Calculated properties

Q: What does PET-OMat-S+D3(BJ) (machine-learned potential) give for a two-dimensional crystal of BrPZn₂ (double layer, interlayer rotation 180°, Br at the P top site)?
A: The interlayer binding energy of the bilayer is 0.207 J m⁻².

Task: estimate the PBE+D3(BJ) result for a two-dimensional crystal of MoS₂ (bilayer, 0° twist, S at the hollow site) (remark: doubtful).
Answer: ionization potential (IP) 5.35 eV

Task: estimate the rev-vdW-DF2 result for a two-dimensional crystal of BrGeI (double layer, interlayer rotation 180°, I at the Br top site) (remark: doubtful).
Answer: electron affinity 4.71 eV

Q: What does DFT-PBEsol give for As₄PdPt [#2] (m/n superlattice, m = 1, n = 1) (remark: doubtful: the k-points may have missed a band edge, or a crossing of bands)?
A: The effective mass of electrons is 0.20 mₑ.

Q: What does PBE+D3(BJ) give for a two-dimensional crystal of SbScSeTe₂ (parallel bilayer, Te-on-Se stacking) (remark: doubtful)?
A: The workfunction is 5.63 eV.

Q: What does DFT-r2SCAN give for Al₂AsP [#156] (m/n superlattice, m = 2, n = 2)?
A: The harmonic mean of the directional hole effective masses is 0.375 mₑ.

Task: estimate the DFT-PBEsol result for GaInN₃Sc [#7] (m/n superlattice, m = 2, n = 2) (remark: doubtful).
Answer: harmonic mean of the directional hole effective masses 0.545 mₑ

Task: estimate the optB86b-vdW result for GaSb (remark: doubtful).
Answer: VRH shear modulus G 28.36 GPa, Young's modulus (Voigt–Reuss–Hill average) 71.11 GPa, elastic stiffness coefficient c11 74.76 GPa, elastic stiffness coefficient c12 34.84 GPa, elastic stiffness coefficient c44 35.88 GPa and Voigt-Reuss-Hill Poisson ratio ν_VRH 0.254
When it is measured, the shear modulus is 34.2 GPa (isotropic average of measured elastic constants), the Young's modulus is 76 GPa (cubic, 298 K), the C11 is 88.39 GPa (single crystal, 298 K), the C12 is 40.4 GPa (single crystal, 298 K, adiabatic), the C44 is 43.22 GPa (single crystal, 300 K) and the Poisson's ratio is 0.3 (sphalerite).

Task: estimate the PBE+D3(BJ) result for a sheet of InGaSeTe (two layers, parallel, Te over In) (remark: doubtful).
Answer: ionization potential (IP) 5.61 eV

Task: estimate the PBE+D3(BJ) result for a two-dimensional crystal of InS (180°-twisted bilayer with S in the hollow position).
Answer: theoretical minimum direct energy gap 1.419 eV

Task: estimate the DFT-PBE result for LaScO3 [P63/mmc] (remark: doubtful).
Answer: harmonic mean of the directional hole effective masses 1.974 mₑ

Q: What does DFT-HSE06 give for AlSe₄V [#10]?
A: The max. atomic spin moment m_s is 1.272 μ_B.